First-principles data

At the LDA level, Zn2PdBa (#166) (+1.2% biaxial strain parallel to (0001)) shows a calculated band-gap energy of 0.00 eV.
At the HSE06+D3(BJ) level, As2S3 (arsenious sulfide) (#62) shows a heat of formation of -0.21 eV per atom. Measurements on As2S3 (orpiment, P21/c) find a formation enthalpy of -88.7 kJ/mol (single crystal, 298 K).
According to GGA-PBEsol, Ti2Sr3GeO9 (#164) has a polycrystalline shear modulus in the Voigt-Reuss-Hill approximation of 119.2 GPa, a Hill-averaged Young's modulus of 294.7 GPa, a C11 of 348.1 GPa, a C12 of 107.7 GPa and a C13 of 103.1 GPa.
According to r²SCAN, Au2In (I4/mmm) (remark: without LO-TO splitting) has a highest-frequency Γ mode without LO–TO splitting of 149 cm-1.
At the MACE-MPA-0 (machine-learned potential) level, ordered Ge0.5Si0.5C (#115) (+2% biaxial strain parallel to (001)) shows a mean atomic volume of 11.7 Å3/atom.
According to r²SCAN, Pd2LaBaSb2 (#164) has a lattice parameter a of 4.607 Å, a lattice parameter c of 9.115 Å, a volumetric mass density of 7.261 g cm⁻³ and an average distance from each atom to its closest neighbor of 2.933 Å.
According to r2SCAN+SOC, Pd5Mg (#65) (+1.2% biaxial strain parallel to (001)) has a density of states within about 0.2 eV of the Fermi energy of 0.983 states/eV per atom, a strain energy Es of 1.997 meV atom⁻¹ and an average in-plane stress (σxx + σyy)/2 (tensile > 0) of 1.496 GPa.
At the DD-RSH-CAM level, NaLuS2 (R-3m) (-1.5% biaxial strain in the (0001) plane) shows a calculated smallest valence-to-conduction band gap at the same k-point of 4.901 eV.
At the WC level, MgLa2 (I4/mmm) shows a density of states within about 0.2 eV of the Fermi energy of 1.165 states/eV per atom, an average Fermi velocity of 3.525 10⁵ m/s, an unscreened plasma energy averaged over polarisation directions of 4.395 eV, an ωp (basal plane) of 4.748 eV, an ωp ∥ c of 3.587 eV and an orientationally averaged ρλ figure of merit of 11.73 10⁻¹⁶ Ω m².
At the EAM (force field) level, AlPdZr (#194) shows a lowest zone-centre optic mode frequency (negative when imaginary) of -69.09 cm-1.
At the LDA level, CdPb4Se2Te3 (#160) shows a lowest zone-centre optic mode frequency (negative when imaginary) of 35.24 cm-1.
At the GGA-PBEsol level, RuMg3 (#194) shows a lattice parameter a of 5.859 Å, a lattice parameter c of 4.635 Å, a volumetric mass density of 4.193 g cm⁻³ and an average distance from each atom to its closest neighbor of 2.788 Å.
At the GGA-PBEsol level, CuAuBa2 (#38) shows a calculated band-gap energy of 0.00 eV.
At the r2SCAN+D4 level, BaLaS2F (P4/nmm) (+1% biaxial strain in the (100) plane) shows a strain energy Es of 1.600 meV atom⁻¹ and an average in-plane stress (σxx + σyy)/2 (tensile > 0) of 0.983 GPa.
At the OFR2 level, TiSnSe2Te2 (#156) shows a density of states within about 0.2 eV of the Fermi energy of 0.302 states/eV per atom.
At the PET-OMAD-S (machine-learned potential) level, Cu3Au-type SnNi3 shows a mean atomic volume of 12.4 Å3/atom. As measured, it has a volume of 13.03 Å³/atom (diffraction).